DFT (r2SCAN) run on Na2VO2(PO4) [P21/c] finished: atomic volume = 13.5 A^3/atom; vs experiment: volume 13.57 Å³/atom (296 K, diffraction)
DFT (r2SCAN) run on TiRh4Al3 [P4/mmm] finished: atomic volume = 13.6 A^3/atom
DFT (r2SCAN) run on Sc8CoSn2 [Immm] finished: atomic volume = 22.0 A^3/atom
DFT (r2SCAN) run on Tl6UO12 [R-3] finished: atomic volume = 14.2 A^3/atom
DFT (r2SCAN) run on Na3Mn2PuS6 [C2/m] finished: atomic volume = 20.3 A^3/atom
DFT (r2SCAN) run on Ca3ZrTa3N8 [R-3m] finished: atomic volume = 12.9 A^3/atom
r²SCAN+rVV10 run on AgPbOBr [P4/nmm] finished: atomic volume = 26.4 A^3/atom
r²SCAN+rVV10 run on Tl2Np2PuS6 [C2/m] finished: atomic volume = 28.8 A^3/atom
DFT (r2SCAN) run on CrPt6Sn [P4/mmm] finished: atomic volume = 15.6 A^3/atom
r²SCAN+rVV10 run on EuBr2·6H2O [P321] finished: atomic volume = 11.1 A^3/atom
DFT (r2SCAN) run on AgRuCl6 [R-3] finished: atomic volume = 23.2 A^3/atom
DFT (r2SCAN) run on BaIr4Se8 [C2/m] finished: atomic volume = 21.5 A^3/atom